When VRbTe₃ (#20) is calculated with TM, the density of states within about 0.2 eV of the Fermi level is 0.271 states/eV per atom.
When Ru₂YSrSi₂ (#99) is calculated with r2SCAN meta-GGA, the density of states within about 0.2 eV of the Fermi level is 0.616 states/eV per atom, the Drude plasma energy (mean over directions) is 2.666 eV, the Drude plasma energy (in the basal plane) is 2.546 eV, the Drude plasma energy (along c) is 2.891 eV, the resistivity times mean free path, ρλ (mean over directions) is 21.56 10⁻¹⁶ Ω m² and the resistivity times mean free path, ρλ (in the basal plane) is 22.74 10⁻¹⁶ Ω m².
When In₂AuPd (#164) (ε_biax = +1.5% in the (0001) plane) is calculated with LDA+SOC, the density of states within about 0.2 eV of the Fermi level is 0.415 states/eV per atom and the mean Fermi velocity is 9.072 10⁵ m/s.
We ran TM on ordered Sr₀.₅Ca₀.₅Rh₂Sn₂ (#65) (+1.5% axial strain in the [001] direction) and found that its density of states within about 0.2 eV of the Fermi level is 0.432 states/eV per atom.
When Zn₄YSr (#71) is calculated with DFT-LDA, the density of states within about 0.2 eV of the Fermi level is 0.763 states/eV per atom.
We ran r²SCAN+SOC on AuPtCa₂ (#38) and found that its density of states within about 0.2 eV of the Fermi level is 0.354 states/eV per atom and its mean Fermi velocity is 6.159 10⁵ m/s.
We ran r2SCAN meta-GGA on CoIrRuNb (#47) (at p = 6 GPa) and found that its density of states within about 0.2 eV of the Fermi level is 0.756 states/eV per atom and its mean Fermi velocity is 4.376 10⁵ m/s.
When InLi₂Ca (#225) (keeping the CaAu₂In lattice) is calculated with DFT (PBEsol), the density of states within about 0.2 eV of the Fermi level is 0.665 states/eV per atom, the mean Fermi velocity is 3.966 10⁵ m/s, the Drude plasma energy (mean over directions) is 4.097 eV and the resistivity times mean free path, ρλ (mean over directions) is 14.14 10⁻¹⁶ Ω m².
We ran MS-PBEl on Ti₂VSiC₄ (#156) (-0.5% axial strain in the [112̄0] direction) and found that its density of states within about 0.2 eV of the Fermi level is 0.285 states/eV per atom.
We ran MS1 on Nb₄C₃ (#139) and found that its density of states within about 0.2 eV of the Fermi level is 0.390 states/eV per atom.
When Bi₄YLa₃ (#65) is calculated with BEEF-vdW, the density of states within about 0.2 eV of the Fermi level is 0.127 states/eV per atom.
When Al₂Rh₃Fe (#123) (-1.5% axial strain in the [100] direction) is calculated with DFT (PBEsol), the density of states within about 0.2 eV of the Fermi level is 0.500 states/eV per atom, the spin polarisation near the Fermi level is -63.54 %, the largest spin moment on one atom is 3.157 μB, the energy relative to the unstrained cell is 1.936 meV/atom and the uniaxial stress, positive in tension is -3.396 GPa.
When Ti₂O (#63) is calculated with DFT-LDA, the density of states within about 0.2 eV of the Fermi level is 0.456 states/eV per atom.
We ran vdW-DF3-opt2 on TiVW2N2 (Imm2) and found that its density of states within about 0.2 eV of the Fermi level is 0.483 states/eV per atom.
We ran OFR2 on Hf3TaN3 (R3m) (on the lattice of Hf3ZrN3) and found that its density of states within about 0.2 eV of the Fermi level is 0.427 states/eV per atom.
We ran optB88-vdW on RuNiAl2 (Fm-3m) and found that its density of states within about 0.2 eV of the Fermi level is 0.422 states/eV per atom and its mean Fermi velocity is 4.371 10⁵ m/s.
We ran SCAN on L1₁-ordered CuPt (ε_biax = +3% in the (112̄0) plane) and found that its density of states within about 0.2 eV of the Fermi level is 0.422 states/eV per atom and its mean Fermi velocity is 7.687 10⁵ m/s.
When rhombohedral perovskite CuLaO₃ (+2.4% axial strain in the [0001] direction) is calculated with mBEEF, the density of states within about 0.2 eV of the Fermi level is 0.262 states/eV per atom, the energy relative to the unstrained cell is 2.784 meV/atom and the uniaxial stress, positive in tension is 4.344 GPa.
When Ni₅V (#65) is calculated with OFR2, the density of states within about 0.2 eV of the Fermi level is 1.107 states/eV per atom.
When SrFeCoSi2 (I-4m2) (+1.5% biaxial strain in the (001) plane) is calculated with HSE06 hybrid DFT, the density of states within about 0.2 eV of the Fermi level is 0.297 states/eV per atom, the energy relative to the unstrained cell is 6.400 meV/atom and the mean in-plane stress, positive in tension is 4.025 GPa.
We ran rev-vdW-DF2 on IrNiRu (#107) and found that its density of states within about 0.2 eV of the Fermi level is 1.346 states/eV per atom and its mean Fermi velocity is 3.543 10⁵ m/s.
We ran r²SCAN+SOC on ordered Zr₀.₅Ti₀.₅CoCuIn (#115) (ε_biax = -1.6% in the (110) plane) and found that its density of states within about 0.2 eV of the Fermi level is 0.887 states/eV per atom, its energy relative to the unstrained cell is 3.939 meV/atom and its mean in-plane stress, positive in tension is -2.490 GPa.
We ran mBEEF on SnPdBaSi₂ (#107) and found that its density of states within about 0.2 eV of the Fermi level is 0.354 states/eV per atom.
We ran BEEF-vdW on Cu₃AuSc₄ (#123) and found that its density of states within about 0.2 eV of the Fermi level is 0.731 states/eV per atom.
We ran r2SCAN meta-GGA on Cu3Au-type Ir₃V and found that its density of states within about 0.2 eV of the Fermi level is 0.484 states/eV per atom, its mean Fermi velocity is 5.198 10⁵ m/s, its Drude plasma energy (mean over directions) is 5.582 eV, its resistivity times mean free path, ρλ (mean over directions) is 10.77 10⁻¹⁶ Ω m² and its energy relative to the P63/mmc structure is 18.75 meV/atom.
When TiSn2Se6 (C2/m) (-2% biaxial strain in the (001) plane) is calculated with rVV10, the density of states within about 0.2 eV of the Fermi level is 0.374 states/eV per atom, the energy relative to the unstrained cell is 5.106 meV/atom and the mean in-plane stress, positive in tension is -1.575 GPa.
We ran BEEF-vdW on Hf3TaC4 (I4/mmm) and found that its density of states within about 0.2 eV of the Fermi level is 0.196 states/eV per atom.
When ordered CaCuSi₀.₅Ge₀.₅ (#187) is calculated with vdW-DF-cx (remark: doubtful: it relaxed to a cell whose proportions differ from the given one's by over 8%), the density of states within about 0.2 eV of the Fermi level is 0.730 states/eV per atom.
We ran r2SCAN meta-GGA on ZrSn6 (Fm-3m) (remark: doubtful: the k-mesh, or the interpolation on it, may be too coarse) and found that its density of states within about 0.2 eV of the Fermi level is 0.655 states/eV per atom.
When Mn₂LaSi₂ (#139) is calculated with HISS, the density of states within about 0.2 eV of the Fermi level is 0.219 states/eV per atom, the spin polarisation near the Fermi level is -29.90 % and the largest spin moment on one atom is 4.336 μB. Experiment gives it an ordered moment of 2.74 μB (for Mn, 4.2 K, neutron powder diffraction).
We ran HSE06 hybrid DFT on NbTa₂CN₂ (#6) and found that its density of states within about 0.2 eV of the Fermi level is 0.166 states/eV per atom, its shear modulus (Hill average) is 186.3 GPa, its Young's modulus (Hill average) is 465.7 GPa, its Poisson's ratio (Hill average) is 0.250, its longitudinal speed of sound in a polycrystal is 6.861 km/s and its transverse speed of sound in a polycrystal is 3.960 km/s.
We ran revTPSS on Ti6N (Cmmm) and found that its density of states within about 0.2 eV of the Fermi level is 0.735 states/eV per atom.